Computed values

VCrPt₄ (Pmmm), +1.5% axial strain in the [010] direction; AM05; DOS within ~0.2 eV of E_F 0.856 states/eV per atom; spin polarisation near the Fermi level 14.40 %; largest local magnetic moment (spin contribution) 1.612 Bohr magnetons
BiSbSeTe₂ (C2/m); r2SCAN+D3(BJ); minimum optical phonon frequency ω_min at the Γ point (imaginary modes negative) 37.58 1/cm
Cu₄SnSiS₆ (Cm), -2.4% biaxial strain parallel to (001); DD-PBE0; calculated bandgap energy 1.12 eV; vs experiment: unstrained Cu2Sn0.5Si0.5S3 (alloy, Cc): band gap = 1.4 eV
ZrNbN₂ (Pmmn); rSCAN; DOS within ~0.2 eV of E_F 0.401 states/eV per atom